DFT results

* SiGe4C (P3m1), at 1.5 GPa: HSE06 (remark: without LO-TO splitting) highest phonon wavenumber at q = 0 (without LO–TO splitting) 668 1/cm
* Cu2CdSiSeTe3 (Cm), -3% uniaxial strain along [100], other dimensions held: PBEsol (remark: without LO-TO splitting) highest phonon wavenumber at q = 0 (without LO–TO splitting) 380 1/cm
* Zn₃Cd₂S₂Te₃ (R3m, rhombohedral), (0001) plane strained biaxially by +1.6%: Stillinger-Weber (force field) (remark: without LO-TO splitting) highest phonon wavenumber at q = 0 (without LO–TO splitting) 411 1/cm
* Li₂KF₃ (Immm, orthorhombic), +1.6% biaxial strain parallel to (010), zero out-of-plane strain: PET-MAD-S 1.6 (machine-learned potential) (remark: without LO-TO splitting) highest phonon wavenumber at q = 0 (without LO–TO splitting) 456 1/cm
* AlV₅ (Cmmm, orthorhombic), pressure: 5 GPa: PET-OMat-S (machine-learned potential) (remark: without LO-TO splitting) highest phonon wavenumber at q = 0 (without LO–TO splitting) 404 1/cm
* InAl2P2Sb (I-4m2): PET-OMat-S (machine-learned potential) (remark: without LO-TO splitting) highest phonon wavenumber at q = 0 (without LO–TO splitting) 379 1/cm
* ScCo2Sn (Fm-3m), at 10 GPa: HSE06 (remark: doubtful; without LO-TO splitting) highest phonon wavenumber at q = 0 (without LO–TO splitting) 291 1/cm
* LaPtI (P-3m1), +0.75% biaxial strain in the (0001) plane: rVV10 (remark: without LO-TO splitting) highest phonon wavenumber at q = 0 (without LO–TO splitting) 159 1/cm
* IrO2 (P42/mnm), +1% uniaxial strain along [100]: r2SCAN (remark: without LO-TO splitting) highest phonon wavenumber at q = 0 (without LO–TO splitting) 752 1/cm; vs observed: unstrained IrO2 (rutile, P42/mnm): highest zone-centre phonon = 752 cm⁻¹ (A1g, highest of Raman-active modes only, Raman scattering)
* B₂NP (Pmn2₁, orthorhombic): GFN1-xTB (tight binding) (remark: without LO-TO splitting) highest phonon wavenumber at q = 0 (without LO–TO splitting) 962 1/cm
* NiIrSrP₂ (I4̄m2, tetragonal): PBEsol (remark: without LO-TO splitting) highest phonon wavenumber at q = 0 (without LO–TO splitting) 364 1/cm
* AlYLi₂SeS₃ (Pm, monoclinic): PBEsol (remark: without LO-TO splitting) highest phonon wavenumber at q = 0 (without LO–TO splitting) 376 1/cm
* 2H-silver aluminum oxide, (112̄0) plane strained biaxially by +1.5%: r2SCAN+D3(BJ) (remark: without LO-TO splitting) highest phonon wavenumber at q = 0 (without LO–TO splitting) 796 1/cm; vs observed: unstrained AgAlO2 (3-layer polytype, R-3m): highest zone-centre phonon = 711 cm⁻¹ (powder, Raman)
* Au2ZnSiS4 (Pmn21), -1.2% biaxial strain in the (001) plane: r2SCAN (remark: without LO-TO splitting) highest phonon wavenumber at q = 0 (without LO–TO splitting) 518 1/cm
* AgCaO₂ (P4/mmm, tetragonal), constrained to the SrAgO₂ lattice: r2SCAN (remark: without LO-TO splitting) highest phonon wavenumber at q = 0 (without LO–TO splitting) 569 1/cm
* CuLaN (P4/nmm, tetragonal): PET-MAD-S 1.6 (machine-learned potential) (remark: without LO-TO splitting) highest phonon wavenumber at q = 0 (without LO–TO splitting) 426 1/cm
* chalcopyrite zinc tin nitride: r2SCAN (remark: without LO-TO splitting) highest phonon wavenumber at q = 0 (without LO–TO splitting) 661 1/cm
* Mg₂Zn₂SeTe₃ (R3m, rhombohedral), [112̄0] axis strained uniaxially by -1%: PET-MAD-S 1.6 (machine-learned potential) (remark: without LO-TO splitting) highest phonon wavenumber at q = 0 (without LO–TO splitting) 299 1/cm
* MgHgZnSe3 (P3m1), -2% biaxial strain in the (11-20) plane: PBEsol (remark: without LO-TO splitting) highest phonon wavenumber at q = 0 (without LO–TO splitting) 298 1/cm
* V2MoCu (P4/mmm): MACE-MPA-0 (machine-learned potential) (remark: without LO-TO splitting) highest phonon wavenumber at q = 0 (without LO–TO splitting) 240 1/cm
* AlGa₂In₂P₅ (Imm2, orthorhombic): r2SCAN (remark: without LO-TO splitting) highest phonon wavenumber at q = 0 (without LO–TO splitting) 432 1/cm
* Ag2CdSiSe3Te (Cm): PET-OMAD-S (machine-learned potential) (remark: without LO-TO splitting) highest phonon wavenumber at q = 0 (without LO–TO splitting) 391 1/cm
* Pd₂W (Immm, orthorhombic): PET-OMAD-S (machine-learned potential) (remark: without LO-TO splitting) highest phonon wavenumber at q = 0 (without LO–TO splitting) 221 1/cm
* CaLi₂I₄ (Cmmm, orthorhombic): PET-OMAD-S+D3(BJ) (machine-learned potential) (remark: without LO-TO splitting) highest phonon wavenumber at q = 0 (without LO–TO splitting) 283 1/cm